Within r2SCAN, LiTiTa2N4 (Pnnm) (spin polarisation off) is found to have a D_calc of 9.98 g cm⁻³, a crystal binding energy relative to isolated atoms of 6.61 eV/atom and an electronic density of states at the Fermi level N(E_F) of 0.329 per eV per atom.
C15 YPt2 was studied in PBEsol, where its cell volume per atom equals 18 A^3/atom. Experiment gives it a volume of 18.12 Å³/atom (diffraction).
the NaIr2Si2(001) surface (I4/mmm) (slab: large) was studied in r2SCAN, where its ΔE_ads(OH) at the r²SCAN level equals -1.35 eV, its ΔE_ads(H2O) at the r²SCAN level equals -0.60 eV and its ΔE_ad(OH) − ΔE_ad(H2O) from DFT with r²SCAN equals -0.75 eV.
Within HSE06, Be2Si2SbAs3 (P1) is found to have a calculated minimum direct band gap of 1.48 eV and a calculated energy gap including spin-orbit interaction of 1.32 eV.